According to GGA-PBEsol, Al<sub>4</sub>P<sub>3</sub>As (Cm) has a polycrystalline P-wave velocity of 7.219 km/s, a polycrystalline transverse sound velocity of 4.025 km/s and an elastic-constant Debye temperature T<sub>D</sub> of 483.4 K. According to CHGNet 0.3.0 (machine-learned potential), CsCl-type cobalt monosilicide (remark: doubtful: the cell is unstable against strain in DFT) has a polycrystalline P-wave velocity of 8.253 km/s, a polycrystalline transverse sound velocity of 3.132 km/s and an elastic-constant Debye temperature T<sub>D</sub> of 484.3 K. Measurements on CoSi (phase not stated) find a Debye temperature of 625 K (from elastic constants, calculated from measured elastic constants). At the CHGNet 0.3.0 (machine-learned potential) level, cubic perovskite lead(II) zirconate shows a polycrystalline P-wave velocity of 5.453 km/s, a polycrystalline transverse sound velocity of 2.313 km/s and an elastic-constant Debye temperature T<sub>D</sub> of 316.1 K. According to PET-OMat-S (machine-learned potential), ZnAu<sub>3</sub> (Pm-3m) has a polycrystalline P-wave velocity of 3.059 km/s, a polycrystalline transverse sound velocity of 1.040 km/s and an elastic-constant Debye temperature T<sub>D</sub> of 136.5 K. At the MACE-MPA-0 (machine-learned potential) level, δ-niobium(III) nitride shows a polycrystalline P-wave velocity of 7.220 km/s, a polycrystalline transverse sound velocity of 2.812 km/s and an elastic-constant Debye temperature T<sub>D</sub> of 426.6 K. Measurements on it find a Debye temperature of 363 K (calorimetric, heat capacity). Measurements on NbN (hexagonal epsilon-NbN, P63/mmc) find a longitudinal speed of sound of 8.77 km/s (ceramic, 300 K, ultrasonic interferometry) and a transverse speed of sound of 4.91 km/s (ceramic, 300 K, ultrasonic interferometry). At the GGA-PBE level, GaAl2AsSb2 (Pm) shows a polycrystalline P-wave velocity of 4.645 km/s, a polycrystalline transverse sound velocity of 2.692 km/s and an elastic-constant Debye temperature T<sub>D</sub> of 293.4 K. According to GGA-PBEsol, AlPdLi<sub>2</sub> (F-43m) has a polycrystalline P-wave velocity of 5.219 km/s, a polycrystalline transverse sound velocity of 2.791 km/s and an elastic-constant Debye temperature T<sub>D</sub> of 386.0 K. According to PET-OMat-S (machine-learned potential), SnS<sub>2</sub> (stannic sulfide) (Pa-3) has a polycrystalline P-wave velocity of 4.650 km/s, a polycrystalline transverse sound velocity of 2.170 km/s and an elastic-constant Debye temperature T<sub>D</sub> of 260.3 K. At the SevenNet-0 (machine-learned potential) level, BiLiMg (F-43m) shows a polycrystalline P-wave velocity of 2.722 km/s, a polycrystalline transverse sound velocity of 1.068 km/s and an elastic-constant Debye temperature T<sub>D</sub> of 124.9 K. According to SevenNet-l3i5 (machine-learned potential), Mg<sub>11</sub>Co<sub>2</sub> (I-43m) has a polycrystalline P-wave velocity of 5.162 km/s, a polycrystalline transverse sound velocity of 2.512 km/s and an elastic-constant Debye temperature T<sub>D</sub> of 312.1 K. At the PET-OMAD-S (machine-learned potential) level, HfNb3C4 (P-43m) shows a polycrystalline P-wave velocity of 6.046 km/s, a polycrystalline transverse sound velocity of 2.785 km/s and an elastic-constant Debye temperature T<sub>D</sub> of 385.3 K. At the PET-MAD-S 1.6 (machine-learned potential) level, rock-salt SnTe (Fm-3m) shows a polycrystalline P-wave velocity of 3.219 km/s, a polycrystalline transverse sound velocity of 1.799 km/s and an elastic-constant Debye temperature T<sub>D</sub> of 186.7 K. In the lab, SnTe (Fm-3m) shows a longitudinal speed of sound of 3250 m/s (ultrasonic pulse echo), a transverse speed of sound of 1838 m/s and a Debye temperature of 132 K (cubic). At the SevenNet-0 (machine-learned potential) level, VZrCl<sub>6</sub> (Fm-3m) (remark: not the ground state) shows a polycrystalline P-wave velocity of 4.606 km/s, a polycrystalline transverse sound velocity of 2.437 km/s and an elastic-constant Debye temperature T<sub>D</sub> of 256.7 K. At the GFN1-xTB (tight binding) level, fluorite-type cobalt disilicide (Fm-3m) shows a polycrystalline P-wave velocity of 7.044 km/s, a polycrystalline transverse sound velocity of 3.045 km/s and an elastic-constant Debye temperature T<sub>D</sub> of 428.2 K. Experiment gives CoSi2 (Fm-3m) a Debye temperature of 520 K (calorimetric, low-temperature specific heat). At the GGA-PBEsol level, half-Heusler YPdBi (F-43m) shows a polycrystalline P-wave velocity of 3.947 km/s, a polycrystalline transverse sound velocity of 2.127 km/s and an elastic-constant Debye temperature T<sub>D</sub> of 244.1 K. At the PET-OMAD-S (machine-learned potential) level, rock-salt LaS (Fm-3m) shows a polycrystalline P-wave velocity of 4.952 km/s, a polycrystalline transverse sound velocity of 2.261 km/s and an elastic-constant Debye temperature T<sub>D</sub> of 260.6 K. In the lab, it shows a Debye temperature of 276 K (calorimetric, low-temperature specific heat). According to MACE-MPA-0 (machine-learned potential), VO (vanadium(II) oxide) (Pm-3m) has a polycrystalline P-wave velocity of 6.812 km/s, a polycrystalline transverse sound velocity of 3.488 km/s and an elastic-constant Debye temperature T<sub>D</sub> of 506.8 K. In experiments on VO (Fm-3m), the Debye temperature is 614 K. At the PET-MAD-S 1.6 (machine-learned potential) level, GaZnY<sub>6</sub>C<sub>2</sub> (Fm-3m) shows a polycrystalline P-wave velocity of 5.674 km/s, a polycrystalline transverse sound velocity of 3.376 km/s and an elastic-constant Debye temperature T<sub>D</sub> of 391.4 K. According to PET-OMAD-S (machine-learned potential), α′-Ag3In (Pm-3m) has a polycrystalline P-wave velocity of 3.448 km/s, a polycrystalline transverse sound velocity of 1.431 km/s and an elastic-constant Debye temperature T<sub>D</sub> of 184.8 K. At the PET-MAD-S 1.6 (machine-learned potential) level, SbO<sub>2</sub> (antimony dioxide) (Fm-3m) shows a polycrystalline P-wave velocity of 6.725 km/s, a polycrystalline transverse sound velocity of 3.544 km/s and an elastic-constant Debye temperature T<sub>D</sub> of 511.9 K. According to MACE-MPA-0 (machine-learned potential), ScPtSb (F-43m) (on the lattice of ScNiSb) has a polycrystalline P-wave velocity of 5.475 km/s, a polycrystalline transverse sound velocity of 2.461 km/s and an elastic-constant Debye temperature T<sub>D</sub> of 309.6 K. According to GGA-PBE, PdTe<sub>2</sub> (palladium ditelluride) (Pa-3) (remark: doubtful: the k-mesh, or the interpolation on it, may be too coarse) has a polycrystalline P-wave velocity of 3.682 km/s, a polycrystalline transverse sound velocity of 1.770 km/s and an elastic-constant Debye temperature T<sub>D</sub> of 202.8 K. In experiments on PdTe2 (trigonal CdI2 type, P-3m1), the Debye temperature is 202 K (single crystal, calorimetric, thermal relaxation calorimetry). At the MACE-MPA-0 (machine-learned potential) level, MnCo (Pm-3m) shows a polycrystalline P-wave velocity of 6.342 km/s, a polycrystalline transverse sound velocity of 3.640 km/s and an elastic-constant Debye temperature T<sub>D</sub> of 527.5 K. At the PET-OMat-S (machine-learned potential) level, L21 AlRu<sub>2</sub>Nb shows a polycrystalline P-wave velocity of 6.465 km/s, a polycrystalline transverse sound velocity of 3.552 km/s and an elastic-constant Debye temperature T<sub>D</sub> of 479.4 K.